First-principles data

Cu2GeSSe2 in Cmc21
functional: MACE-MPA-0 (machine-learned potential)
V/N: 21.0 Å3/atom

AlGa<sub>2</sub>InSb<sub>2</sub>As<sub>2</sub> in Amm2
functional: r2SCAN
V/N: 27.3 Å3/atom

TiZr<sub>3</sub>O<sub>8</sub> in P-43m, biaxial ε<sub>∥</sub> = -1.6%, (001) plane
functional: r2SCAN
V/N: 10.7 Å3/atom

Al<sub>2</sub>CoRu in Cmmm
functional: r2SCAN
V/N: 12.4 Å3/atom

Ti<sub>2</sub>Nb<sub>2</sub>C<sub>3</sub> in R3m
functional: PET-OMAD-S (machine-learned potential)
V/N: 11.8 Å3/atom

KGaSnS4 in I-4, +0.75% biaxial strain in the (001) plane
functional: PBEsol
V/N: 28.0 Å3/atom

ZrNi2Sn in P63/mmc
functional: LDA
V/N: 15.2 Å3/atom
experiment: ZrNi2Sn (Fm-3m): volume = 15.45 Å³/atom (diffraction)

Mo3S2SeTe3 in Cm, at 4 GPa
functional: r2SCAN+D3(BJ)
V/N: 20.5 Å3/atom

Zn<sub>2</sub>HgSSe<sub>2</sub> in Cm
functional: Stillinger-Weber (force field)
V/N: 23.5 Å3/atom

TaAsSe in Pbcm
functional: HSE06
V/N: 19.0 Å3/atom

Fe<sub>3</sub>SnGe<sub>2</sub> in P6/mmm, under uniaxial strain of -1% in the [11-20] direction
functional: SevenNet-l3i5 (machine-learned potential)
V/N: 15.3 Å3/atom

bromine pentafluoride in Cmc2<sub>1</sub>
functional: rVV10
remark: doubtful: it relaxed to a cell whose proportions differ from the given one's by over 8%
V/N: 14.9 Å3/atom

Ni<sub>4</sub>LaGe in Cmmm
functional: HSE12
V/N: 14.5 Å3/atom

ZrTlLiF<sub>6</sub> in P312, biaxial ε<sub>∥</sub> = -3%, (0001) plane
functional: MACE-MPA-0 (machine-learned potential)
V/N: 17.6 Å3/atom

Cr3Si-type trimolybdenum silicide
functional: PBEsol
V/N: 14.3 Å3/atom
experiment: volume = 14.61 Å³/atom (diffraction)

Sc<sub>3</sub>Se<sub>2</sub>S in Immm, under uniaxial strain of +1% in the [001] direction
functional: r2SCAN
V/N: 19.6 Å3/atom

YRu2P2 in I4/mmm
functional: HSE12s
V/N: 15.2 Å3/atom

Be<sub>5</sub>SSe<sub>4</sub> in R3m
functional: r2SCAN+D3(BJ)-ATM+SOC
V/N: 16.4 Å3/atom

β-tin in I4<sub>1</sub>/amd, biaxial ε<sub>∥</sub> = +0.8%, (100) plane
functional: GFN1-xTB (tight binding)
remark: doubtful
V/N: 21.4 Å3/atom
experiment: unstrained Sn (I41/amd): volume = 27.05 Å³/atom (diffraction)

Ga<sub>3</sub>IrFeTi<sub>3</sub> in P-6
functional: HSE06
V/N: 14.9 Å3/atom

RhMoNbTa in P4mm
functional: SCAN
V/N: 16.2 Å3/atom

Al<sub>4</sub>ScN<sub>5</sub> in I-4m2, under uniaxial strain of -2.25% in the [100] direction
functional: PET-MAD-S 1.6+D3(BJ) (machine-learned potential)
V/N: 10.9 Å3/atom

antiperovskite SnLa<sub>3</sub>N
functional: HSE06
V/N: 26.5 Å3/atom

ScZrIn in Cmcm
functional: r2SCAN
remark: doubtful: a missing or small moment may come from starting with too little spin, or none
V/N: 22.5 Å3/atom

Cs<sub>6</sub>B<sub>2</sub>SO<sub>5</sub> in Pm
functional: PBEsol
V/N: 32.3 Å3/atom

NbZn2 in I4/mmm
functional: rev-vdW-DF2
V/N: 15.3 Å3/atom
experiment: NbZn2 (P63/mmc): volume = 15.02 Å³/atom (diffraction)

potassium tetrachloroplatinate in P4/mmm
functional: PBEsol
V/N: 28.5 Å3/atom
experiment: volume = 29.23 Å³/atom (diffraction)

Hg<sub>3</sub>SSe<sub>2</sub> in P3m1, P = 8 GPa
functional: HISS
V/N: 24.9 Å3/atom

AuIrY<sub>2</sub>C in P4/mmm
functional: HSE06
V/N: 19.2 Å3/atom

CrV<sub>3</sub>Zr<sub>4</sub>Ge<sub>4</sub> in C2/m, P = 15 GPa
functional: PBEsol
V/N: 15.0 Å3/atom

TlCdRhCl6 in P312
functional: PBEsol
V/N: 27.5 Å3/atom

BiTl<sub>3</sub>S<sub>4</sub> in I4/mmm
functional: r2SCAN
V/N: 25.5 Å3/atom